Simulation summary

1. thallium hexafluorosilicate [Fm$\bar{3}$m]: HSE06 computed direct gap E$_g$^dir 6.12 eV
2. Mg$_3$TeSe$_2$ [R3m]: HSEsol computed direct gap E$_g$^dir 2.51 eV, energy above the lowest-energy combination of other phases 39 meV per atom
3. K2Ag3Au3S4 [P-3m1]: HSE06 computed direct gap E$_g$^dir 2.27 eV
4. chromatite (calcium chromate): r2SCAN computed direct gap E$_g$^dir 2.60 eV
5. Cs$_2$NaLiF$_4$ [C2]: r2SCAN computed direct gap E$_g$^dir 6.63 eV
6. Na$_4$AgBr$_5$ [R$\bar{3}$m]: HSE06 computed direct gap E$_g$^dir 3.99 eV
7. SrGeO3 [Pm-3m]: HSE06 computed direct gap E$_g$^dir 2.81 eV, ρ$_{calc}$ 6.32 g/cm³, energy above the lowest-energy combination of other phases 123 meV per atom; vs measured: smallest direct gap = 3.5 eV (cubic perovskite); SrGeO3 (triclinic, P-1): density = 4.47 g/cm³ (direct density measurement)
8. CaMgZnN$_2$ [P3m1]: HSE06 computed direct gap E$_g$^dir 2.38 eV, ρ$_{calc}$ 4.15 g/cm³; vs measured: CaMgZnN2 (alloy, P-3m1): band gap = 2.45 eV (300 K, band-to-band photoluminescence peak)